Within r2SCAN, the barium palladium oxide Ba2PdO3 (Immm) is found to have a V/N of 18 Å3/atom. As measured, it has a volume of 17.39 Å³/atom (diffraction).
Within r²SCAN+rVV10, the hafnium tantalum selenide HfTa3Se2 (P4mm) is found to have a V/N of 19 Å3/atom.
PbZrO3 (R3c) was studied in vdW-DF-cx, where its crystallographic density Dx equals 8.09 g/cm³ and its energy above the convex hull of competing phases equals 10 meV per atom. As measured, PbZrO3 (Pbam) has a density of 8.3 g/cm³.
Within r2SCAN, the potassium lanthanum telluride KLaTe2 (R-3m) is found to have an E_f of -1.8 eV/atom.
Within HSE06, the rubidium potassium sulfide Rb3K7S5 (C2) is found to have a calculated energy gap of 3.1 eV.
Within r2SCAN, the vanadium molybdenum germanide V3Mo3Ge2 (R32) is found to have a magnetization M of 0.0 μB/atom.
Within r2SCAN, the rubidium potassium iron oxide RbK2FeO4 (Fmm2) is found to have a magnetization M of 0.0 μB/atom.
uranic oxide (UO3) (I4/mcm) was studied in r2SCAN, where its E_f equals -3.2 eV/atom. In the lab, UO3 (orthorhombic) shows a formation enthalpy of -1263.6 kJ/mol.